Computed values

HZn2PS5 (P-1) by mBJ → calculated energy band gap 3.16 eV
WO3 (P-421m) by HSE06 → average volume per atom 13.9 A^3/atom; vs measured: WO3 (P21/c): volume = 13.22 Å³/atom (diffraction)
CH3Cl (Cmc21), at 3 GPa by vdW-DF3-opt2 → calculated energy band gap 5.34 eV
Hf2Ir2Co2InPb (P-4m2) by PBEsol → average volume per atom 16.7 A^3/atom